DFT results

Task: estimate the PET-OMAD-S (machine-learned potential) result for Cd2ZnSeTe2 (space group P3m1, trigonal) (+1.5% biaxial strain in the (0001) plane).
Answer: lowest zone-center optical phonon frequency (negative if imaginary) 29.85 1/cm

Q: What does GFN1-xTB (tight binding) give for W4SeS7 (space group Cm, monoclinic) (-3.6% biaxial strain in the (100) plane) (remark: doubtful)?
A: The directionally averaged hole effective mass (harmonic mean) is 2.707 m_e.

Q: What does PBEsol give for DyZnTl (space group P63/mmc, hexagonal) (on the lattice of LaZnTl)?
A: The magnetic moment is 1.57 Bohr magnetons per atom.

Task: estimate the r²SCAN result for Cs2TlVF6 (space group R-3m, rhombohedral).
Answer: maximum local spin moment 1.850 Bohr magnetons

Task: estimate the PET-OMAD-S (machine-learned potential) result for palladium ditelluride (space group P-3m1, trigonal) (+3.38% shear strain between [1-100] and [0001]).
Answer: lowest zone-center optical phonon frequency (negative if imaginary) 72.51 1/cm

Q: What does PBE+D3(BJ) give for gallium monophosphide (remark: without LO-TO splitting)?
A: The highest Γ-point phonon frequency is 367 1/cm.
Measurements on it find a highest zone-centre phonon of 366 cm⁻¹ (300 K, infrared reflectivity).

Task: estimate the PBEsol result for GeSi2 (space group Cm, monoclinic).
Answer: a 16.95 Å, lattice constant b 3.894 Å, length of lattice vector c 7.785 Å, theoretical density 3.420 g/cm^3, average nearest-neighbor distance ⟨dNN⟩ 2.371 Å and angle β between the conventional lattice vectors a and c 103.3 degrees

Q: What does r²SCAN+rVV10 give for CoCu5Sn6 (space group P-3m1, trigonal) (+2% uniaxial strain along [1-100], other dimensions held)?
A: The computed energy band gap is 0.00 eV.

Q: What does PBE give for PbZnSeTe (space group R3m, rhombohedral)?
A: The electronic density of states near the Fermi level (within about 0.2 eV) is 0.098 states/eV per atom.

Task: estimate the LDA result for MgHgZnS3 (space group P3m1, trigonal) (-0.8% biaxial strain in the (0001) plane).
Answer: strain energy per atom 1.077 meV/atom and mean biaxial stress (tension positive) -0.874 GPa

Q: What does PET-OMat-S (machine-learned potential) give for LaYAl2O6 (space group I-42m, tetragonal) (-0.8% uniaxial strain along [100])?
A: The cell volume per atom is 10.7 Å³/atom.

Task: estimate the WC result for HfTiSi2 (space group P21/m).
Answer: electronic density of states near the Fermi level (within about 0.2 eV) 0.283 states/eV per atom

Task: estimate the r²SCAN+rVV10 result for Ga5Al3N8 (space group P3m1, trigonal).
Answer: computed min. direct gap 2.996 eV

Q: What does PBE+U give for Mg2MnTa2O8 (space group C2/c, monoclinic)?
A: The cell volume per atom is 11.8 Å³/atom.

Task: estimate the PBEsol result for Mn2NCl (space group P3m1) (no spin).
Answer: electronic density of states near the Fermi level (within about 0.2 eV) 0.962 states/eV per atom, average Fermi velocity 1.089 10⁵ m/s and energy difference ΔE with respect to the ferromagnetically initialised state 309.2 meV per Mn atom

Q: What does PBE give for Ni2PI (space group P-6m2, hexagonal)?
A: The lowest zone-center optical phonon frequency (negative if imaginary) is -33.14 1/cm.

Task: estimate the HSE06+D3(BJ) result for copper indium disulfide (space group P3m1, trigonal) (on the lattice of CuInSe2).
Answer: computed energy band gap 0.00 eV
Experimentally, unstrained CuInS2 (I-42d) has a band gap of 1.55 eV (bulk).

Q: What does r²SCAN give for orthorhombic perovskite calcium titanium trioxide?
A: The theoretical density is 4.026 g/cm^3, the average nearest-neighbor distance ⟨dNN⟩ is 2.036 Å, the a is 5.461 Å, the lattice constant b is 7.640 Å, the length of lattice vector c is 5.376 Å and the avg. NN distance at the Ti site (6 neighbors) is 1.961 Å.
Measurements on CaTiO3 (Pnma) find a density of 4.03 g/cm³ (orthorhombic perovskite, from X-ray cell) and a = 5.437 Å (powder XRD, on the paper's own axes).

Task: estimate the LDA result for θ-aluminum(III) oxide (space group C2/m, monoclinic) (-1.2% uniaxial strain along [001]).
Answer: computed min. direct gap 4.782 eV
When unstrained Al2O3 (R-3c) is measured, the band gap is 8.8 eV.

Task: estimate the LDA result for TiO2 (space group P3121).
Answer: computed energy band gap 3.18 eV
Experimentally, TiO2 (phase not stated) has a band gap of 3.1 eV (approximate).

Task: estimate the r²SCAN result for NbWMo2Ge8 (space group Pmmm).
Answer: electronic density of states near the Fermi level (within about 0.4 eV) 0.257 states/eV per atom

Q: What does SCAN give for Ag3SnP7 (space group P21/m) (remark: doubtful: it includes the strain energy of another functional's geometry)?
A: The enthalpy of formation is -0.08 eV atom⁻¹.

Task: estimate the SCAN result for CdZnTe2 (space group P3m1, trigonal).
Answer: cell volume per atom 31.2 Å³/atom

Q: What does PBEsol give for Si3C2 (space group Cm, monoclinic) (-1.6% uniaxial strain along [010])?
A: The electronic density of states near the Fermi level (within about 0.2 eV) is 0.148 states/eV per atom.

Task: estimate the LDA result for gallium(III) antimonide (space group Pmmn, orthorhombic) (remark: doubtful: the cells may differ in a second way, such as a distortion that only some of them made, so their differences needn't come from the stated change).
Answer: cell volume per atom 22.7 Å³/atom

Task: estimate the r²SCAN+rVV10 result for PAs (space group R3m, rhombohedral).
Answer: electronic density of states near the Fermi level (within about 0.2 eV) 0.093 states/eV per atom

Task: estimate the PBE result for PbSc2NbO6 (space group R32, rhombohedral) (remark: doubtful: it includes the strain energy of another functional's geometry).
Answer: enthalpy of formation -2.45 eV atom⁻¹

Task: estimate the r²SCAN+D3(BJ) result for AsSbSe2Te (space group P2/m, monoclinic).
Answer: lowest zone-center optical phonon frequency (negative if imaginary) -89.13 1/cm

Q: What does LDA give for Ge2Ga2Te5 (space group P-3m1, trigonal) (+3% biaxial strain in the (0001) plane, other dimensions held)?
A: The electronic density of states near the Fermi level (within about 0.2 eV) is 0.374 states/eV per atom.

Task: estimate the PBE+D3 result for Cs4SnPI3 (space group P-6m2, hexagonal) (+0.5% uniaxial strain along [0001]).
Answer: cell volume per atom 59.2 Å³/atom

Q: What does HSE06 give for α-titanium nitride bromide (space group Pmmn, orthorhombic) (-1.5% uniaxial strain along [001])?
A: The computed min. direct gap is 1.586 eV.

Q: What does PBE give for Ag3FBr2 (space group P-3m1, trigonal)?
A: The B0 is 45 GPa.